| formula | symmetry | observed | functional | bulk modulus K [GPa] |
|---|---|---|---|---|
| Ni3PtSi4 | P2_1/m | - | r²SCAN | 184 |
| Mo2O2BrCl5 | P2_1 | - | r2SCAN+U+rVV10 | 14 |
| CuFeSc2O5 | P6_3/mmc | - | r2SCAN+U | 173 |
| Ba4Zn3Fe2Si3O16 | P2_1 | - | r²SCAN | 70 |
| ScMo2Co3Ge3 | Imm2 | - | r2SCAN+rVV10 | 185 |
| InGa3N4 | Cm | - | r²SCAN | 180 |
| zinc-blende manganese mononitride | F-43m | MnN (I4/mmm): bulk modulus 173 GPa (powder, X-ray diffraction in a diamond anvil cell) | GGA-PBEsol | 296 |
| ZnSn3Sb2 | I-4m2 | - | r2SCAN+rVV10 | 48 |
| Mo2O3 (molybdenum(III) oxide) | R-3c | - | r²SCAN | 294 |
| MgCo2Be8Si | P3m1 | - | r²SCAN | 150 |
| CoSe2 (cobalt diselenide) | Pnma | - | r²SCAN | 95 |
| K8Pb2O7(O2) | P1 | - | r²SCAN | 30 |
| Fe2Rh3Be4Si | P4/mmm | - | r²SCAN | 187 |
| B3 zinc oxide | - | ZnO (zincite, P63mc): bulk modulus 141.1 GPa (adiabatic) | r²SCAN | 150 |
| In3Te4Br | C2 | - | r2SCAN+rVV10 | 19 |
| Gd3Ga5O12 (gadolinium gallium garnet) | Ia-3d | bulk modulus 168 GPa (garnet, single crystal, from measured elastic constants, Brillouin scattering) | r²SCAN | 173 |
| MoB4 (molybdenum tetraboride) | P6_3/mmc | - | r²SCAN | 289 |
| LiMgMn3Si8B48 | Pm | - | r²SCAN | 175 |
| CoAl3O6 | R32 | - | r2SCAN+U | 261 |
| MgPd3 | P6_3/mmc | - | r²SCAN | 141 |
| LuFeSi2 | Cmcm | - | r²SCAN | 122 |
| CsAgBr2 | Cmcm | - | r²SCAN | 19 |
| Fe6Si2B | P-62m | - | r²SCAN | 208 |
| Co6ZnAl | P4/mmm | - | r²SCAN | 181 |